DFT results

| formula | space group | case | method | remark | result | experimental value |
|---|---|---|---|---|---|---|
| PdPtS₂ | Pmmm, orthorhombic | - | DFT (r2SCAN) | - | density 8.08 g/cm³; energy above competing phases 3 meV/atom; cohesive energy 4.43 eV/atom | - |
| CaLaWO₄F₃ | Cc, monoclinic | - | DFT (PBEsol) | - | formation energy -3.20 eV/atom | - |
| Ir3Si4 | Pnma | - | DFT (r2SCAN) | - | density 11.27 g/cm³; energy above competing phases -2 meV/atom; cohesive energy 6.43 eV/atom; states at Fermi level 0.11 per eV per atom | density = 11.36 g/cm³ (Rh3Si4 type, powder, X-ray density) |
| CaDy₁₄ZrSe₆S₁₈ | C2, monoclinic | gap: G0W0, wavelength: 589, thickness: 500 | DFT (r2SCAN) | 4f levels left out | calculated Kane energy of the transition across the least direct gap 0.00 eV | - |
| ZnIn₃N₄ | P4̄3m, cubic | - | DFT (r2SCAN) | - | shear modulus 45 GPa; Young's modulus 122 GPa | - |
| GdAu3O6 | I41/a | gap: HSE06, wavelength: 1064, thickness: 500 | r²SCAN with independent particles and HSE06's gap, at 1064 nm | - | refractive index at 1064 nm, if that lies below the direct gap 2.45; birefringence at 1064 nm, if that lies below the direct gap 0.202 | - |
| Ca₄DyO₅ | R3̄m, rhombohedral | - | DFT (r2SCAN) | - | shear modulus 86 GPa; Young's modulus 211 GPa | - |
| Y₃Ta₃NiOsIr₄Sb₆ | Pmm2, orthorhombic | - | DFT (r2SCAN) | - | calculated band gap 0.82 eV | - |
| MgSnAsP | I2₁2₁2₁, orthorhombic | (012)-oriented surface | r²SCAN+rVV10 | - | surface energy 0.86 J/m2 | - |
| PbGdFeTiO₆ | Pc, monoclinic | - | DFT (r2SCAN) | - | magnetic moment 0.00 μB/atom | - |
| calcite-type AlBO₃ | - | - | PBE0 | without LO-TO splitting | highest zone-center phonon 1285 cm-1 | - |
| As₂Se₃ | Pnma, orthorhombic | - | r²SCAN+rVV10 | - | volume 24.9 Å³/atom | As2Se3 (P21/c): volume = 25.93 Å³/atom (diffraction) |
| Hg₂AuAlTe₄ | I4̄2m, tetragonal | - | r²SCAN+rVV10 | - | calculated band gap 0.09 eV | - |
| Ag₃SbO₄ | Pmn2₁, orthorhombic | - | hybrid DFT (HSE06) | - | magnetic moment 0.00 μB/atom | - |
| MoCrP₄ | Pmmn, orthorhombic | - | a learned potential, on a structure that the potential relaxed and DFT didn't | - | volume by a learned potential, on a structure that it relaxed and DFT didn't 15.33 Å³ per atom; formation energy by a learned potential, on a structure that it relaxed and DFT didn't -0.372 eV per atom; energy above rivals by a learned potential, on a structure that it relaxed and DFT didn't 120 meV per atom | - |
| InSiAsSe | R3m, rhombohedral | - | TASK | - | calculated excess of the least direct gap over the band gap in TASK 0.38 eV | - |